Calculated properties

IrOsSi2Sr [I-4m2] by r2SCAN -> volumetric mass density 9.68 g/cm³, formation energy with respect to competing phases 10 meV atom⁻¹, cohesive energy of the solid 6.02 eV atom⁻¹, N(EF) 0.44 per eV per atom
ordered In0.5Al0.5Sb [I-42d], temperature: 300, carriers: electrons, doping: 19 by strained cells' stresses (r²SCAN+rVV10) -> P-wave modulus M as provided to AMSET 88 GPa
CdGa2In7N9O [Pmc21] by r2SCAN -> bulk elastic modulus 145 GPa
Li3SmAt6 [C2/m], wavelength: 193 by HSE06 -> index of refraction at λ = 193 nm (HSE06) 2.30, optical birefringence at a wavelength of 193 nm based on the HSE06 electronic structure 0.150
copper antimony ditelluride [P3m1] by r²SCAN+rVV10 -> enthalpy of formation -0.06 eV atom⁻¹
Ge7Mn6O30Ti5 [P-1] by derived from displacements and Berry phases for the dielectric response (r²SCAN+U) -> wavenumber of the lowest infrared-active vibration 48 1/cm
Lu2PdSi3 [P63/mmc] by r2SCAN -> avg. screening shift (Pd 3d5/2) 0.74 eV
Ni4O8Zn [Imm2] by r²SCAN+U -> site magnetic moment (max.) 0.99 μ_B, saturation magnetisation μ_0M_s 0.18 T, energy gain of the FM state over the most stable alternative spin configuration 6 meV per magnetic atom
AgCu3P8 [P1], temperature: 600, bands: hse06, carriers: holes, doping: 19 by phonons at Γ and the response to a field (r²SCAN) -> zero-frequency dielectric constant ε(0) given to AMSET 14.7, effective polar-mode energy Epo 13 meV
Ru2Y2Zr3 [C2/c] by r2SCAN -> enthalpy of formation -0.29 eV atom⁻¹
ordered Zr0.5Ti0.5IrAs [P-4m2] by HSE06 -> enthalpy of formation -1.09 eV atom⁻¹
CdRbS3Tl [Cc], temperature: 300 by r²SCAN+rVV10 -> c-axis lattice thermal conductivity at 300 K from the Boltzmann transport equation with r2SCAN 0.32 W/mK
Bi3NbO7 [C2221] by HSE06 (remark: without LO-TO splitting) -> highest Γ-point phonon frequency 846 1/cm
Bi6Li2PbSn [R3m] by r²SCAN+rVV10 -> volumetric mass density 8.46 g/cm³, formation energy with respect to competing phases 44 meV atom⁻¹, cohesive energy of the solid 2.63 eV atom⁻¹, N(EF) 0.074 per eV per atom
Mo2O6Ta [P42nm] by r²SCAN+U -> enthalpy of formation -2.48 eV atom⁻¹
NiO3Pt [R3c] by r2SCAN -> volumetric mass density 9.67 g/cm³, formation energy with respect to competing phases 31 meV atom⁻¹, cohesive energy of the solid 4.60 eV atom⁻¹
(0001)-oriented AlB4Mg2O surface [P-3m1] by r2SCAN -> specific surface energy 1.91 J/m^2
NaS2Sc [R-3m] by r²SCAN+rVV10 -> shear modulus 41 GPa, elastic modulus (E) 99 GPa
MgMnO3 [Cmcm] by r²SCAN+U (remark: the magnetic order is undecided) -> site magnetic moment (max.) 2.62 μ_B, saturation magnetisation μ_0M_s 0.78 T, energy gain of the FM state over the most stable alternative spin configuration 0.0 meV per magnetic atom; vs experiment: MgMnO3 (R-3): ordered moment 2.527 μB (for Mn, 3 K, powder neutron diffraction)
Se2SiY3 [Immm] by PBEsol -> ρ(300 K) 19.4 uOhm cm
CInTe [P-6m2], temperature: 300 by r²SCAN+rVV10 (remark: without scattering by electrons) -> largest eigenvalue of κ_lat (r2SCAN, phonon BTE, T = 300 K) 83.84 W/mK, r2SCAN-BTE orientationally averaged lattice thermal conductivity at 300 K in the isotopically pure limit 62.43 W/mK, r2SCAN phonon thermal conductivity in the a direction at 300 K from Boltzmann transport theory 83.84 W/mK, phonon thermal conductivity along b at 300 K from r²SCAN Boltzmann transport calculations 83.84 W/mK, c-axis lattice thermal conductivity at 300 K from the Boltzmann transport equation with r2SCAN 0.70 W/mK
BaZrTe3 [Pnma], temperature: 600, bands: hse06, carriers: electrons, doping: 19 by AMSET without the carriers' screening of phonons (r²SCAN's bands fitted to HSE06's, with spin-orbit coupling) -> AMSET-predicted Seebeck coefficient α at 600 K for 10¹⁹ cm⁻³ electron doping -343 μV/K, peak n-type thermoelectric power factor S²σ at 600 K from AMSET 21.0 μW/(cm K²), peak n-type thermoelectric power factor S²σ at 600 K along the most favorable axis, from AMSET 26.2 μW/(cm K²), best-to-worst-axis S²σ ratio at 600 K from AMSET, at the electron concentration that maximizes the best-axis S²σ 1.7, maximum n-type thermoelectric figure of merit at 600 K for an assumed κL 0.81
AuGe3Sr2 [P6/mmm] by r2SCAN -> volume per atom 25.1 A^3/atom
AsErPd5 [P4/mmm] by r2SCAN -> bulk elastic modulus 151 GPa
NiRaSe3 [P63/mmc] by r²SCAN+rVV10 -> enthalpy of formation -1.02 eV atom⁻¹
Pt2Te [P63/mmc] by r2SCAN -> volumetric mass density 14.65 g/cm³, formation energy with respect to competing phases 65 meV atom⁻¹, cohesive energy of the solid 4.73 eV atom⁻¹, N(EF) 0.50 per eV per atom
zirconium diiodide [P63/mmc], carriers: holes by full matrix elements in PBEsol, on HSE06's bands -> mobility of holes computed using the full matrix elements 3200 cm²/Vs
(1 1 0)-oriented AuGa2 surface [Fm-3m] by r2SCAN -> E_vac − EF 4.41 eV
InO18V7 [R32], temperature: 300 by Boltzmann equation in PET-OMat, on a structure that the potential relaxed and DFT didn't (remark: without scattering by spins) -> mean lattice thermal conductivity κL at 300 K (BTE, machine learning potential) 1.52 W/mK, largest eigenvalue of the κl tensor at 300 K (MLIP + BTE) 2.73 W/mK, smallest principal value of the MLIP-based BTE lattice thermal conductivity tensor at 300 K 0.91 W/mK, ratio of largest to smallest principal lattice thermal conductivity at 300 K from the phonon Boltzmann equation with a machine-learnt potential 2.99, isotropic average of κl at 300 K in the absence of isotopic disorder (MLFF-based Boltzmann transport calculation) 1.52 W/mK, κph(300 K) along a from Boltzmann transport with a machine-learned force field 0.91 W/mK
AgCuO4Rh2 [R-3m] by r2SCAN -> enthalpy of formation -0.76 eV atom⁻¹
AgAu2NbTe4 [P-42m] by r²SCAN+rVV10 -> volume per atom 30.5 A^3/atom
ordered Mg0.5Cd0.5I2 [P-3m1], temperature: 300 by self-consistent phonons (a learned potential corrected by r²SCAN+rVV10, on DFT's structure as the potential relaxed it when warm) -> lowest static mode wavenumber in the superlattice at 300 K from SCPH using an r2SCAN-corrected machine-learned force field 10 1/cm, static frequency of the softest cell-doubling mode at 300 K (SCPH, r2SCAN-corrected potential) 10 1/cm, static frequency of the lowest Γ-point optical phonon at 300 K from SCPH with an r2SCAN-corrected potential 16 1/cm, static frequency of the softest zone-centre optic mode, when that mode is polar, from SCPH at 300 K using an r²SCAN-corrected interatomic potential 16 1/cm, anharmonicity score σ^A at 300 K from SCPH using an r2SCAN+rVV10-corrected MLIP 0.34, V(300 K) from SCPH with an ML potential corrected to r²SCAN 35.90 A^3/atom